Q: What does GGA-PBEsol give for NiAgCu2 (P2_1/m, monoclinic) (-1% isotropic strain within the (010) plane)?
A: The unit-cell edge length a is 4.500 Å, the unit cell dimension b is 2.668 Å, the c-axis length is 8.411 Å, the mass density is 9.822 g/cm3, the nearest-neighbor distance averaged over all atoms is 2.494 Å and the smallest first-neighbour distance of silver is 2.610 Å.

Task: estimate the GGA-PBEsol result for L12 AuCu3 (Pm-3m) (+1% uniaxial strain along [001]).
Answer: N(E) within ~0.2 eV of EF 0.294 states/eV per atom, mean magnitude of the group velocity on the Fermi surface 8.464 10⁵ m/s, strain-induced change in total energy 0.255 meV atom⁻¹ and σ (uniaxial, tension positive) 0.846 GPa

Q: What does vdW-DF-C09 give for PbSi5C5Sn (P3m1, trigonal) (at 2 GPa) (remark: doubtful)?
A: The N(E) within ~0.4 eV of EF is 0.130 states/eV per atom.

Q: What does MACE-MPA-0 (machine-learned potential) give for CoPtNi2 (C2/m)?
A: The mean atomic volume is 12.3 Å3/atom.

Q: What does GGA-PBE give for CoPd2Si6 (I4/mmm, tetragonal)?
A: The formation energy from the elements is -0.29 eV per atom.

Q: What does GGA-PBEsol give for VS (Cmcm, orthorhombic) (at the lattice parameters of VSe)?
A: The highest spin magnetic moment among all atomic sites is 2.189 μB.

Q: What does GGA-PBEsol give for a sheet of TaS2 (+1.5% biaxial strain in its plane)?
A: The N(E) within ~0.2 eV of EF is 0.517 states/eV per atom, the strain-induced change in total energy is 5.224 meV atom⁻¹ and the mean normal membrane stress (tension positive) is 1.755 N/m.

Q: What does PBE+U give for Eu2Ru3Ge2Si3 (Ibam, orthorhombic)?
A: The unit-cell edge length a is 10.04 Å, the unit cell dimension b is 12.35 Å and the c-axis length is 5.752 Å.

Q: What does vdW-DF-cx give for ZrTiSn2S8 (P2/m, monoclinic)?
A: The N(E) within ~0.4 eV of EF is 0.182 states/eV per atom.

Q: What does PBEsol0 give for Mo2Se3Te (P3m1, trigonal) (-1.6% isotropic strain within the (0001) plane)?
A: The computed direct gap Eg,dir is 2.383 eV.
When Mo2Se3Te (alloy, P63/mmc) is measured, the optical gap is 1.42 eV (1 layer, photoluminescence peak).

Task: estimate the GGA-PBE result for FeCoPd2 (F-43m, cubic) (at the lattice parameters of FeCoNi2).
Answer: N(E) within ~0.2 eV of EF 0.886 states/eV per atom, mean magnitude of the group velocity on the Fermi surface 2.919 10⁵ m/s, spin polarisation in the vicinity of the Fermi level -42.14 % and highest spin magnetic moment among all atomic sites 2.738 μB

Task: estimate the PET-MAD-S 1.6+D3(BJ) (machine-learned potential) result for SnC (R3m, rhombohedral) (-1.5% isotropic strain within the (0001) plane).
Answer: mean atomic volume 15.5 Å3/atom